formula  space group  case  experimental value  functional  remark  result
CaPt2Zn4 intermetallic  P42/mnm  -  -  DFT (r2SCAN)  -  modulus of rigidity 29 GPa; Young's modulus 79 GPa
ScCo3Zn9 intermetallic  C2/m  -  -  DFT (r2SCAN)  -  heat of formation -0.14 eV per atom
SbSc4Te3  P63/mmc  -  -  DFT (r2SCAN)  -  B0 68 GPa
monoclinic Gd2MoO6  -  (110)-oriented surface  -  DFT (r2SCAN)  -  surface energy γ 0.89 J/m2
Ag2MgSSe3Si  Pc  -  -  DFT (r2SCAN)  -  heat of formation -0.67 eV per atom
La3Cu2  I4/mmm  -  -  DFT (r2SCAN)  -  computed electronic band gap 0.00 eV
lithium magnesium arsenide LiMgAs  F-43m  -  -  r2SCAN+rVV10  -  B0 52 GPa
lithium bismuth oxide LiBiO3  Pccn  -  -  HSE06 with spin-orbit coupling  -  HSE06 direct–fundamental gap difference including SOC 0.00 eV; Eg(HSE06) − Eg(HSE06+SOC) -0.04 eV
silver mercury aluminum selenide AgHg2AlSe4  I-42m  -  -  r2SCAN+rVV10  -  mean atomic volume 26.6 Å^3/atom
AgPS  Pnma  -  -  DFT (r2SCAN)  -  computed smallest direct band-gap energy Eg,dir 0.48 eV
AlC2Zr3 MAX phase  P63/mmc  -  density = 5.77 g/cm³ (theoretical density from lattice parameters)  DFT (r2SCAN)  -  mass density 5.62 g/cm³; energy relative to competing phases 20 meV per atom; cohesion energy 6.83 eV per atom; N(EF) 0.26 per eV per atom
ZnTi4N3  P63/mmc  -  -  DFT (r2SCAN)  -  mean atomic volume 11.2 Å^3/atom
Ca2Ge3O8  C2/m  -  -  a hybrid's calculation of manganese's light (HSE06 ΔSCF on r2SCAN+U's structure, scaled to measurement)  -  emission energy Eem of Mn²⁺ 2.105 eV
N2NbO2Ta  C2/m  -  -  DFT (r2SCAN)  -  ε(0) 39.9
neodymium platinum boride NdPt2B  P6222  -  -  DFT (r2SCAN)  4f levels left out  computed electronic band gap 0.00 eV
sodium uranium fluoride NaUF6  Fm-3m  (100)-oriented surface  -  the study of adsorption in HSE06 (starting from r2SCAN+rVV10's structures)  -  adsorption energy E_ads of CO calculated with the HSE06 hybrid functional -0.10 eV
cerium zirconium oxide Ce5Zr3O16  C222  (100)-oriented surface  -  r2SCAN+rVV10  -  surface energy γ 1.88 J/m2
BaC2N4Zn  Pbca  O_N  -  the study of a defect in HSE06 (on r2SCAN+rVV10's structures)  -  HSE06 defect acceptor level above the VBM 3.37 eV; deepest defect transition level measured from the nearer of the VBM and CBM (HSE06) 1.67 eV; HSE06 dopant donor ionization energy EC − ED 1.67 eV
Ag2HgSiSe2S2  C2  -  -  r2SCAN+rVV10  -  B0 45 GPa
radium lanthanum manganese oxide Ra3LaMn2O8  Amm2  -  -  DFT (r2SCAN)  -  mean atomic volume 15.4 Å^3/atom
Sr3Si2As4  C2/c  neutral Si vacancy  -  DFT (r2SCAN)  -  vacancy-induced change in total magnetic moment 0.00 Bohr magnetons
hexagonal BaCoO3  -  -  -  r2SCAN+rVV10  the magnetic order is undecided  net spin moment 0.20 Bohr magnetons per atom
KMgP3O9  P-6c2  -  -  DFT (r2SCAN)  -  mass density 2.67 g/cm³; energy relative to competing phases 6 meV per atom; cohesion energy 5.29 eV per atom
strontium ruthenium boride SrRu2B2  I4/mmm  -  -  DFT (r2SCAN)  -  heat of formation -0.41 eV per atom